Computed values

DFT-r2SCAN run on cubic cesium lithium rhodium fluoride Cs2LiRhF6 (Fm-3m) finished: electron band mass = 2.85 m₀
DFT-PBEsol run on hexagonal Hf3Ni3Ge2Si (P-62m), (10-10) biaxial strain, ε = +2.4% finished: volume per atom = 15.0 Å3/atom
MACE-MPA-0 (machine-learned potential) run on tetragonal barium copper arsenide BaCuAs (I41md) (remark: without LO-TO splitting) finished: highest phonon wavenumber at q = 0 (without LO–TO splitting) = 163 cm^-1
r2SCAN+rVV10 run on cubic HfZrPtCo intermetallic (F-43m) finished: volume per atom = 17.3 Å3/atom
DFT-r2SCAN run on cubic potassium copper thallium fluoride K2CuTlF6 (Fm-3m) finished: density of states N(E) averaged over approximately EF ± 0.2 eV = 0.319 states/eV per atom, near-EF spin polarization = -68.70 %, largest local magnetic moment (spin contribution) = 0.485 μB
DFT (LDA) run on orthorhombic Sr3Zn6Sn3PbGe2 (Fmm2) finished: density of states N(E) averaged over approximately EF ± 0.4 eV = 0.287 states/eV per atom
GW (G0W0 from r2SCAN) run on rhombohedral CdGa4Sb4Se (R3m), (0001) biaxial strain, ε = +1.6% (remark: doubtful: the result may have an error that comes from the set-up or the analysis) finished: computed electronic band gap = 0.80 eV
DFT-HSE06 run on rhombohedral potassium thallium bromide KTlBr2 (R-3m) finished: computed Eg^dir = 4.192 eV, arithmetic mean of the Voigt and Reuss shear moduli = 7.17 GPa, Hill Young's modulus EH = 18.72 GPa, C11 = 24.90 GPa, C12 = 9.81 GPa, C13 = 13.26 GPa
r2SCAN+D3(BJ) run on rhombohedral bismuth sulfide Bi3S4 (R-3m), (0001) biaxial strain, ε = -1.6% finished: volume per atom = 25.9 Å3/atom
HISS run on rhombohedral tungsten cobalt nickel silicide WCo4NiSi9 (R3m) finished: computed electronic band gap = 0.00 eV
optPBE-vdW run on C17H22B10 (P-1), at 0.5 GPa finished: computed Eg^dir = 2.012 eV
LC-ωPBE run on tetragonal calcium molybdenum selenide CaMoSe4 (I41/a) finished: computed electronic band gap = 4.93 eV
DFT-r2SCAN run on cubic USi3 (uranium trisilicide) (Pm-3m), (001) biaxial strain, ε = +0.5% finished: volume per atom = 16.2 Å3/atom [experiment: unstrained USi3 (Pm-3m): volume 16.44 Å³/atom (diffraction)]
DFT-PBEsol run on rhombohedral CuPdSn6 intermetallic (R-3) finished: ρ_calc = 7.847 g/cc, mean distance to the closest neighbouring atom = 2.624 Å, unit cell dimension a = 6.351 Å, c-axis length = 16.04 Å, avg. NN distance at the Pd site (6 neighbors) = 2.662 Å
RPA@r2SCAN run on monoclinic InB3N4 (Cm) finished: formation energy from the elements = -0.59 eV per atom
TASK run on orthorhombic AlO (aluminium monoxide) (Imm2), (010) in-plane biaxial strain of -3%, no out-of-plane cell relaxation finished: computed Eg^dir = 2.682 eV
SevenNet-0 (machine-learned potential) run on monoclinic Sc4As2Se3 (C2/m) (remark: without LO-TO splitting) finished: highest phonon wavenumber at q = 0 (without LO–TO splitting) = 259 cm^-1
PET-OMat-S (machine-learned potential) run on PbZnSe2 (P4/mmm) finished: volume per atom = 25.4 Å3/atom
PET-OMAD-S (machine-learned potential) run on trigonal Nb4MoSi3C8 (P3m1), (0001) biaxial strain, ε = -1.6% finished: volume per atom = 12.2 Å3/atom
PBEsol+U run on rhombohedral ZnAlSbSe (R3m) (remark: without LO-TO splitting) finished: highest phonon wavenumber at q = 0 (without LO–TO splitting) = 346 cm^-1
PET-OMat-S+D3(BJ) (machine-learned potential) run on C10F8 (P21/c) finished: volume per atom = 13.1 Å3/atom [experiment: volume 11.76 Å³/atom (100 K, diffraction)]
DFT-PBEsol run on orthorhombic Pt5Cu intermetallic (Cmmm) finished: density of states N(E) averaged over approximately EF ± 0.2 eV = 1.030 states/eV per atom
optPBE-vdW run on MoB (I41/amd) finished: volume per atom = 10.5 Å3/atom [experiment: volume 10.23 Å³/atom (diffraction)]
r2SCAN+D3(BJ) run on monoclinic C10H6Ga2F4N4 (C2/m) finished: shortest F nearest-neighbour distance = 1.761 Å, distance from F to its farthest first-shell neighbor = 1.761 Å
MACE-MPA-0 (machine-learned potential) run on hexagonal V4C2AsSe (P-6m2) finished: formation energy from the elements = -0.58 eV per atom
DFT (LDA) run on triclinic copper silver aluminum telluride CuAgAl2Te4 (P1) finished: formation energy from the elements = -0.18 eV per atom
EAM (force field) run on Pd3Co3Ni (I4mm) (remark: without LO-TO splitting) finished: highest phonon wavenumber at q = 0 (without LO–TO splitting) = 273 cm^-1
r2SCAN+D3(BJ) run on triclinic C10H6Te2 (P-1) finished: formation energy from the elements = 0.14 eV per atom
PET-MAD-S 1.6+D3(BJ) (machine-learned potential) run on tetragonal Al3B2Sb5 (I-4m2), (001) biaxial strain, ε = -4.5% finished: volume per atom = 22.9 Å3/atom
PET-OMat-S (machine-learned potential) run on rhombohedral Hg4ZnSeTe4 (R3m), uniaxial strain ∥ [0001]: +0.5% finished: volume per atom = 34.3 Å3/atom
MS-PBEl run on tetragonal Pr2Zr2O5S2 (I4/mmm), (001) biaxial strain, ε = +3% finished: largest local magnetic moment (spin contribution) = 1.905 μB, energy relative to the unstrained structure = 18.55 meV/atom, average in-plane normal stress (+ tensile, − compressive) = 5.668 GPa
vdW-DF-cx run on monoclinic CuAsO4 (C2/m) (remark: doubtful: it relaxed to a cell whose proportions differ from the given one's by over 8%) finished: volume per atom = 11.0 Å3/atom